{"formula": "La-Ni-Cu compound LaNi3Cu2", "sg": "P6/mmm, #191", "case": "biaxial ε∥ = +2.4%, (0001) plane", "experimental value": "unstrained LaNi3Cu2 (Haucke compound, P6/mmm): band gap 0 eV (a metal, no gap)", "xc": "HISS", "calculated band gap Eg [eV]": 0.0}
{"formula": "CuPtSn8", "sg": "C222", "xc": "DFT-LDA", "DOS near EF (about ±0.2 eV) [states/eV per atom]": 0.395}
{"formula": "tantalum nitride (TaN)", "sg": "I41md, #109", "case": "biaxial ε∥ = +2.4%, (001) plane", "experimental value": "unstrained TaN (P6/mmm): volume 11.28 Å³/atom (diffraction)", "xc": "SevenNet-l3i5 (machine-learned potential)", "volume per atom [A^3/atom]": 11}
{"formula": "barium scandium titanium oxide (Ba2ScTiO6)", "sg": "Fm-3m, #225", "xc": "PET-OMAD-S (machine-learned potential)", "remark": "without LO-TO splitting", "maximum zone-center phonon frequency (no LO-TO splitting) [cm^-1]": 713}
{"formula": "Mn-Nb-Pt compound MnNbPt2", "sg": "P4/mmm, #123", "xc": "DFT (PBEsol)", "elastic stiffness coefficient c12 [GPa]": 191.3, "elastic stiffness coefficient c13 [GPa]": 169.2, "elastic stiffness coefficient c33 [GPa]": 420.9, "elastic stiffness coefficient c44 [GPa]": 161.9, "largest single-site spin moment (m_max) [μ_B]": 2.552, "Poisson's ratio νH in the Hill approximation": 0.261}
{"formula": "gallium indium sulfide (GaInS2)", "sg": "R3m, #160", "xc": "HSE06 hybrid DFT", "calculated band gap Eg [eV]": 0.2}
{"formula": "Ba-Sr-Mg-In compound BaSrMgIn", "sg": "F-43m, #216", "xc": "HSE06 hybrid DFT", "DOS near EF (about ±0.2 eV) [states/eV per atom]": 0.709, "⟨vF⟩ [10⁵ m/s]": 4.807}
{"formula": "lithium barium telluride (Li2BaTe2)", "sg": "I4/mmm, #139", "xc": "r2SCAN meta-GGA", "remark": "doubtful", "effective mass of electrons [m_e]": 0.43}